Computed values

We ran MACE-MPA-0 (machine-learned potential) on 3R-CuInO2 and found that its mean atomic volume is 14 Å³ per atom. In experiments on CuInO2 (R-3m), the volume is 13.60 Å³/atom (diffraction).